With DFT (PBEsol), we obtain for CuCoPd2As2 (P-4m2, #115) a calculated electronic band gap of 0.00 eV.
With DFT (PBEsol), we obtain for Ba2Au (P-3m1) a B0 of 13 GPa.
Calculations on HfN (P6_3/mmc, #194) (on the lattice of NbN) with r2SCAN meta-GGA yield a DOS near EF (about ±0.2 eV) of 0.296 states/eV per atom and a Fermi velocity averaged over the Fermi surface of 5.579 10⁵ m/s.
With SCAN, we obtain for ZrRuRhGa (F-43m, #216) a DOS near EF (about ±0.2 eV) of 0.082 states/eV per atom.
Calculations on ZrTiSi (I4/mmm) (+2.4% biaxial strain in the (001) plane) with PET-OMat-S (machine-learned potential) yield a V/N of 18.2 Å^3/atom.
Calculations on CoPb2 (I4/mcm, #140) with DFT (PBEsol) yield a lowest zone-center optical phonon frequency (negative if imaginary) of 65.79 1/cm.
Calculations on ordered TiS1.25Te0.75 (P3m1, #156) (+1.2% uniaxial strain along [11-20]) with rVV10 yield a DOS near EF (about ±0.4 eV) of 0.571 states/eV per atom, an energy difference ΔE with respect to the unstrained lattice of 0.796 meV per atom and a σ_uniaxial (tensile > 0) of 0.962 GPa.
Calculations on Pd5AgSi (P4/mmm) with HSE06 hybrid DFT yield a formation energy from the elements of -0.48 eV atom⁻¹.
Calculations on Na2HfI6 (R-3, #148) with vdW-DF yield a mh* (harmonic average over directions) of 0.884 m0.
With r2SCAN meta-GGA, we obtain for Nb2Mo2CN2 (Imm2) a V/N of 11.5 Å^3/atom.
Calculations on SrThCl6 (R-3, #148) with PBEsol+SOC (remark: doubtful: it includes the strain energy of another functional's geometry) yield a formation energy from the elements of -2.27 eV atom⁻¹.
With SCAN+rVV10, we obtain for CuNCO (Cmcm, #63) a V/N of 12.1 Å^3/atom.
Calculations on InGaBi2S2 (Cm, #8) with rVV10 yield a V/N of 29.3 Å^3/atom.
Calculations on Zr3S2Se4 (P-3m1) with SCAN+rVV10 yield a calculated Eg (direct) of 1.000 eV.
With MACE-MPA-0 (machine-learned potential), we obtain for Pb2Sn2HgS5 (Cm, #8) (+1.5% biaxial strain in the (010) plane, other dimensions held) (remark: without LO-TO splitting) a top zone-centre optical mode of 337 1/cm.
With HSE06 hybrid DFT, we obtain for TaRh2Zn (P4/mmm, #123) a Debye temperature from elastic wave velocities of 275.6 K.
Calculations on MgScNO (P4/mmm, #123) (at 12 GPa) with PBEsol on HSE06 bands + spin-orbit coupling (remark: doubtful: the result may have an error that comes from the set-up or the analysis) yield an electron mobility (directional average, 300 K) of 832.4 cm2/V·s, an in-plane (basal) electron mobility at 300 K of 1212 cm2/V·s, an electron mobility μe in the c direction at 300 K of 73.49 cm2/V·s, a hole mobility μh at 300 K (averaged over directions) of 437.5 cm2/V·s, a basal-plane hole mobility at 300 K of 631.5 cm2/V·s and a hole mobility along the c axis at 300 K of 49.60 cm2/V·s.
In experiments on unstrained CdTe (F-43m), the volume is 34.01 Å³/atom (diffraction). With Stillinger-Weber (force field), we obtain for wurtzite CdTe (P6_3mc, #186) (+2% biaxial strain in the (11-20) plane) a V/N of 35.3 Å^3/atom.
Calculations on HgGeS (P3m1, #156) (+1.2% biaxial strain in the (0001) plane) with optB86b-vdW yield an energy difference ΔE with respect to the unstrained lattice of 1.010 meV per atom and a mean in-plane normal stress in the tension-positive convention of 0.543 GPa.
With SevenNet-0 (machine-learned potential), we obtain for NaInSnF6 (P312, #149) (+1% biaxial strain in the (0001) plane) a lowest zone-center optical phonon frequency (negative if imaginary) of 50.69 1/cm.
Calculations on BeCd3Te4 (I-42m, #121) with GAM yield a formation energy from the elements of -0.23 eV atom⁻¹.
Calculations on Ta5Mo (C2/m, #12) with HSE06 hybrid DFT yield a formation energy from the elements of -0.09 eV atom⁻¹.
Calculations on Hf2TiAl (P4/mmm, #123) with DFT (PBEsol) yield a V/N of 18.5 Å^3/atom.
Calculations on MoCu4Al3 (P4/mmm) (on the lattice of MoRu4Al3) with mTASK yield a net spin moment of 0.22 μB per atom.